Computed values

Cr2GaC (space group P63/mmc) by revPBE → volume 11.4 Å³ per atom
Cr2AlC MAX phase by BEEF-vdW → isotropic shear modulus 131 GPa, isotropic Young's modulus 313 GPa, isotropic Poisson's ratio 0.198, elastic constant C11 341 GPa, elastic constant C12 69.3 GPa, elastic constant C13 95.3 GPa [measured: shear modulus 116 GPa (sample of density 5.1 g/cm3), Young's modulus 288 GPa (211 MAX phase), Poisson's ratio 0.2]
EuCd2P2 (space group P-3m1, trigonal) by rVV10 → energy of formation -0.62 eV per atom
Ca12Al14O33 (space group I-4, tetragonal) by revPBE+D3 (remark: without LO-TO splitting) → top optical phonon 910 cm⁻¹
CuMnO2 (space group C2/m), on the r2SCAN+U structure by CAM-B3LYP → calculated band gap 5.06 eV
monoclinic MoO2 by revPBE+D3 → spin moment of Mo 0.00 μB
Li2In2SiS6 (space group Cc, monoclinic) by hybrid DFT (HSE06) → lattice constant a 12.184 Å, lattice constant b 7.102 Å, lattice constant c 12.161 Å, cell angle β 109.99 degrees [measured: a = 12.074, b = 7.022, c = 12.08 Å (single crystal, 296 K, single-crystal diffraction, on the paper's own axes)]
CaZnOS (space group P6_3mc, hexagonal) by revPBE+D3 → lattice constant a 3.727 Å, lattice constant c 11.303 Å [measured: a = 3.755 Å (hexagonal)]
layered perovskite La2Ti2O7 (space group P2_1, monoclinic) by HSE06+D3 → calculated least direct gap 4.54 eV [measured: band gap 3.8 eV (monoclinic perovskite)]
tetragonal KN3 by DFT-LDA → volume 14.7 Å³ per atom [measured: volume 16.62 Å³/atom (diffraction)]
scheelite LiLuF4 by PBE+D3 → volume 11.7 Å³ per atom
D03 Fe3Ga by HSEsol → lattice constant a 5.835 Å [measured: a = 5.812 Å]
IrSn2 (space group Fm-3m, cubic) by MACE-MPA-0 (a learned potential that was trained on PBE), at its own relaxed structure and not DFT's → volume 21.8 Å³ per atom [measured: volume 21.22 Å³/atom (diffraction)]
LiBaB9O15 (space group R-3c, rhombohedral) by vdW-DF-cx → lattice constant a 11.006 Å, lattice constant c 17.199 Å [measured: a = 10.964, c = 17.033 Å (293 K, diffraction)]
Nowotny–Juza LiCdP by BLYP → volume 20.3 Å³ per atom
fcc Ag by r2SCAN+rVV10 → bulk modulus 113 GPa [measured: bulk modulus 105 GPa (adiabatic)]